Crystal & Symmetry & System & Method & Calculated bandgap [eV] & experiment \\
\hline
HfNbWC3 (11-20) & P3m1 & 4.7 Å film & r2SCAN+D3(BJ) & 0.00 & - \\
RbNa5As2 & P3m1 & - & PBEsol & 0.00 & - \\
AlNbO4 (aluminum niobate) & P2/c & (001)-oriented surface, 12.2 Å film & HSE03 & 4.12 & - \\
Y2HfN3 (11-20) & P-3m1 & 10.0 Å film & HSE06 & 0.00 & - \\
Ti2Mo2Ru (110) & I4/mmm & 6.5 Å film & rev-vdW-DF2 & 0.00 & - \\
Y2Lu2As2SbBi & P2/m & - & BEEF-vdW & 0.00 & - \\
HfTiGe4 & C2/m & - & r²SCAN & 0.00 & - \\
CaPd2In7 (100) & I4/mmm & 9.2 Å film & PBEsol & 0.00 & - \\
Fe11Si (010) & Cmmm & 5.9 Å film & HSE06 & 0.00 & - \\
HPbOI & C2/m & - & HISS & 3.29 & - \\
RbAlS2 & Ama2 & - & HSE06 & 4.18 & - \\
PbGeTeO6 & P312 & (11-20) surface, 7.7 Å film & HSE06 & 3.98 & - \\
K2W2O7 (potassium ditungstate) & P2_1/c & (010)-oriented surface, 6.9 Å film & HSE12s & 3.90 & - \\
Ga2SnTe & I-42d & - & HSE06 & 0.61 & - \\
LaGaO3 & Imma & - & revM06 & 7.38 & LaGaO3 (Pnma): band gap = 4.4 eV \\
SrSeO3 (strontium selenite) & P2_1/m & (001)-oriented surface, 12.5 Å film & WC & 3.80 & - \\
Cs2TlVSe4 (100) & I-42m & 8.4 Å film & r2SCAN+D3(BJ) & 1.82 & - \\
IrIn (100) & C2/m & 17.4 Å film & MS-PBEl & 0.00 & - \\
Rb2TcBr2I4 (001) & C2/m & 12.6 Å film & HSE06 & 0.00 & - \\
PtSeTe (010) & P2_1/m & 9.8 Å film & HSE12 & 0.00 & - \\
YScCu2 & P4/mmm & (110) surface, 4.7 Å film & HISS & 0.00 & - \\
TaNb3As2P2 & Cm & (010) surface, 5.1 Å film & HSE06 & 0.00 & - \\
Ba2MgSn6 (11-20) & P-3m1 & 6.9 Å film & PBEsol & 0.00 & - \\
CdHg2ZnS4 (11-20) & P3m1 & 8.1 Å film & HSEsol & 2.19 & - \\